Simulation summary

PBEsol run on TiNb2TaSi4 (Pmm2) finished: D(E) averaged from about 0.2 eV below to about 0.2 eV above EF = 0.463 states/eV per atom
HSE06 run on Fe2AsI, nanosheet, εyy = +1%, other strain components zero, y in-plane and ⊥ shortest lattice vector (remark: doubtful: this k-mesh is coarse for a metal) finished: E_vac − EF = 5.27 eV
PBE run on MgZnO2 (P3m1), (0001) plane strained biaxially by +1% (remark: without LO-TO splitting) finished: ω_max(Γ) = 508 cm⁻¹
PBEsol run on CoCu3Al3 (R3m) finished: atomic volume = 12.6 Å³/atom
r²SCAN run on GaInBi2 (P3m1) (remark: doubtful: it includes the strain energy of another functional's geometry) finished: ΔHf = -0.03 eV per atom
rSCAN run on PbO, nanosheet, εyy = +3%, other strain components zero, y in-plane and ⊥ shortest lattice vector finished: ionisation energy = 4.73 eV
PBEsol run on Ru3Co6Ag5 (P3m1) (remark: doubtful) finished: magnetic moment = 0.61 μ_B/atom
WC run on CdHgZn3S5 (R3m), (0001) plane strained biaxially by -0.8% finished: directionally averaged hole effective mass (harmonic mean) = 0.358 m0, energy relative to the unstrained structure = 0.953 meV atom⁻¹, mean in-plane normal stress in the tension-positive convention = -0.947 GPa
PBEsol run on SnTe (R3m) finished: atomic volume = 30.9 Å³/atom [observed: SnTe (Fm-3m): volume 31.45 Å³/atom (diffraction)]
GFN1-xTB (tight binding) run on β-Si3N4 (P6_3/m), (0001) plane strained biaxially by +1% finished: directionally averaged hole effective mass (harmonic mean) = 1.760 m0, energy relative to the unstrained structure = 2.890 meV atom⁻¹, mean in-plane normal stress in the tension-positive convention = 4.040 GPa
PET-OMat-S (machine-learned potential) run on orthorhombic CrB, -2% [010] uniaxial strain finished: atomic volume = 8.2 Å³/atom [observed: unstrained CrB (Cmcm): volume 8.50 Å³/atom (diffraction)]
PET-OMat-S (machine-learned potential) run on B2 LuAu (Pm-3m), -3% biaxial strain in the (111) plane finished: atomic volume = 21.3 Å³/atom [observed: unstrained LuAu (Pm-3m): volume 21.35 Å³/atom (diffraction)]
PBE run on Fe2CoPd (P4/mmm), ε = +1.6% along [100], all other strain components zero finished: calculated band gap Eg = 0.00 eV
GW (G₀W₀@PBE) run on GaAlN2 (P3m1), at 7.5 GPa finished: calculated direct gap Eg,dir = 4.456 eV
r²SCAN run on LaBiAl2O6 (P-3m1) finished: calculated band gap Eg = 2.63 eV
PBE+D3(BJ) run on 3R-MoSSe (R3m) finished: lattice parameter a = 3.216 Å, c = 18.39 Å, ρ = 6.259 g/cm3, avg. NN distance rNN = 2.444 Å